Calculated properties

Compound & Space group & Case & Method & Remark & Result & expt. \\
\hline
SrIn2RuO6 & P63 & - & r2SCAN & the magnetic order is undecided & magnetic moment per atom 0.2 Bohr magnetons per atom & - \\
ScZn2 & P63/mmc & - & the RPA on formation and cohesion (on r2SCAN's orbitals) & - & E$_{coh}$ (RPA) 2.38 eV/atom; RPA energy of formation ΔE$_f$ -0.33 eV/atom & - \\
ErYO$_2$(SeO$_4$) & P2$_1$/c, monoclinic & - & r2SCAN+rVV10 & - & E$_f$ -2.6 eV/atom & - \\
LaFe5P3 & P4mm & - & r2SCAN & - & E$_f$ -0.5 eV/atom & - \\
palmierite-type Ba$_3$(PO$_4$)$_2$ & - & - & r2SCAN+rVV10 & - & volume per atom 14 Å3/atom & volume 14.54 Å³/atom (diffraction) \\
FeNbO$_2$F$_4$ & C2/c, monoclinic & - & r2SCAN+U+rVV10 & - & volume per atom 13 Å3/atom & - \\
Sc2SnSb2S8 & C2/m & - & HSE06+D3 & - & E$_f$ -1.0 eV/atom & - \\
NbMoO$_4$ & Pca2$_1$, orthorhombic & - & r2SCAN+U & - & E$_f$ -2.5 eV/atom & - \\
MgNpRuO6 & P321 & - & r2SCAN & the magnetic order is undecided & magnetic moment per atom 0.3 Bohr magnetons per atom & - \\
RuOs$_2$O$_6$ & P4$_2$/mnm, tetragonal & double counting: following, bands: r2scan, kelvin: 600 & r2SCAN+DMFT at 600 K & - & share of the density of states projected onto magnetic ions at the poorer gap edge in dynamical mean-field theory (0 if there is no gap or a wide band sets it) 0.00 %; quasiparticle residue from DMFT 0.96 & - \\
Cr$_2$WN$_3$ & P6$_3$/mmc, hexagonal & - & r2SCAN & - & site magnetic moment (max.) 2.36 μ_B; saturation magnetic polarisation J$_s$ 0.00 T; absolute spin polarisation at the Fermi level 0.00 %; energy advantage of parallel spin alignment over the best alternative arrangement -137 meV per magnetic atom & - \\
La$_2$Ni$_2$O$_5$ & C2/c, monoclinic & - & r2SCAN+U & - & bulk modulus 136 GPa & - \\
SrSi$_6$ & Cmcm, orthorhombic & (0 0 1) surface & r2SCAN & - & electron work function 2.9 eV & - \\
Mn$_3$RuN & P-4m2, tetragonal & - & PBEsol & - & volume per atom 11 Å3/atom & - \\
Mg$_2$CdBi$_2$ & P2/m, monoclinic & - & r2SCAN+rVV10 & - & volumetric mass density 6.91 g/cm³; energy relative to competing phases 20 meV atom⁻¹; energy of cohesion 2.20 eV/atom; electronic density of states at the Fermi level N(E$_F$) 0.10 per eV per atom & - \\
SrLa$_2$MnO$_6$ & C2, monoclinic & - & r2SCAN+U & - & E$_f$ -3.1 eV/atom & - \\
Ca$_2$CdO$_3$ & I4/mmm, tetragonal & (0 0 1) surface & r2SCAN+rVV10 & - & ionisation energy 4.1 eV & - \\
MgZnScAlS5 & Pm & - & optB86b-vdW & - & calculated band gap E$_g$ 1.5 eV & - \\
GaAlN2 & Pmc21 & (120) surface & r2SCAN & - & γ$_{surf}$ 2.2 J m-2 & - \\
NiCr2GeO6 & R3 & - & r2SCAN & - & site magnetic moment (max.) 2.38 μ_B; saturation magnetic polarisation J$_s$ 0.00 T; energy advantage of parallel spin alignment over the best alternative arrangement -77 meV per magnetic atom & - \\
Ba6In4NOClF24 & Pm & - & r2SCAN & - & volume per atom 15 Å3/atom & - \\
MgVCr$_2$C$_2$ & P6$_3$/mmc, hexagonal & - & r2SCAN & - & magnetic moment per atom 0.0 Bohr magnetons per atom & - \\
MgCoPdO3 & C2/c & - & r2SCAN+U & - & volumetric mass density 6.56 g/cm³; energy relative to competing phases 53 meV atom⁻¹; electronic density of states at the Fermi level N(E$_F$) 0.08 per eV per atom & - \\
MgSn$_2$P$_2$ & P-3m1, trigonal & - & r2SCAN+rVV10 & - & E$_f$ -0.3 eV/atom & - \\